At the r2SCAN level, F₄LiY (P4/nbm) shows a bulk modulus B0 of 89 GPa. When F4LiY (I41/a) is measured, the bulk modulus is 80 GPa (equation-of-state fit to experimental data).

At the r2SCAN level, AsKO₇P₂ (P2₁/c) shows a bulk modulus B0 of 23 GPa.

According to r2SCAN, GaSi₂ (R3̄m) has a bulk modulus B0 of 73 GPa.

At the r2SCAN level, IrPt₄Se₄ (P2₁/c) shows a bulk modulus B0 of 144 GPa.

According to r2SCAN, InAlP2 (Pmn21) has a bulk modulus B0 of 79 GPa.

At the r²SCAN+rVV10 level, Cs2GeCl2F2 (Fmm2) shows a bulk modulus B0 of 18 GPa.

At the r2SCAN level, N₂Zr₃ (Pnma) shows a bulk modulus B0 of 192 GPa.

According to r2SCAN, LiNb₃O₈ (P2₁/c) has a bulk modulus B0 of 106 GPa.

According to r²SCAN+U, LiNi₄O₅ (C2/m) has a bulk modulus B0 of 182 GPa.

According to r²SCAN+U, Al₂BiLaMo₂O₁₂ (Pc) has a bulk modulus B0 of 122 GPa.

According to r2SCAN, N₃OY₄ (Pm3̄m) has a bulk modulus B0 of 170 GPa.

According to r2SCAN, Al₇Co₉ (Pm3̄m) has a bulk modulus B0 of 180 GPa.

At the r2SCAN level, Co₂Fe₃NiSi₂ (R3m) shows a bulk modulus B0 of 208 GPa.

According to r2SCAN, KNbTe2 (P63/mmc) has a bulk modulus B0 of 47 GPa.

At the r2SCAN level, AgCuRh2O4 (R-3m) shows a bulk modulus B0 of 173 GPa.

At the r2SCAN level, Mg4Cd2SeS5 (P3m1) shows a bulk modulus B0 of 58 GPa.

At the r2SCAN level, PbPtZr₆ (Pm3̄) shows a bulk modulus B0 of 117 GPa.

At the r2SCAN level, Ag₂Ge₂SSb₂Se₅ (Pc) shows a bulk modulus B0 of 28 GPa.

At the r2SCAN level, P₇V₄ (P4̄m2) shows a bulk modulus B0 of 150 GPa.

According to r2SCAN, Cu₂₁OTe₁₆ (Pm) has a bulk modulus B0 of 48 GPa.

According to r²SCAN+rVV10, CoAsTe (P213) has a bulk modulus B0 of 120 GPa.

At the r2SCAN level, N₈ScZr₆ (Fm3̄m) shows a bulk modulus B0 of 239 GPa.

At the r2SCAN level, Be₃LiNi₄ (Im3̄m) shows a bulk modulus B0 of 170 GPa.

According to r²SCAN+rVV10, AsPd₅Tl (P4/mmm) has a bulk modulus B0 of 154 GPa.

According to r2SCAN, Bi2Si2O7 (P21/c) has a bulk modulus B0 of 47 GPa.

According to r²SCAN+U, Cu₈O₈Pb₃Zn (C2) has a bulk modulus B0 of 61 GPa.

According to r2SCAN, NiP₄Si₃ (Cm) has a bulk modulus B0 of 106 GPa.

At the r2SCAN level, AgAlBeO₃ (P3m1) shows a bulk modulus B0 of 189 GPa.

At the r²SCAN+U level, CuDy₂KO₄ (P3̄m1) shows a bulk modulus B0 of 103 GPa.

According to r2SCAN, In₄S₃ (C2/m) has a bulk modulus B0 of 25 GPa.

According to r2SCAN, AuCu3-type In₃Y (Pm3̄m) has a bulk modulus B0 of 61 GPa.

According to r²SCAN+U, ZnNiMnF6 (P42nm) has a bulk modulus B0 of 111 GPa.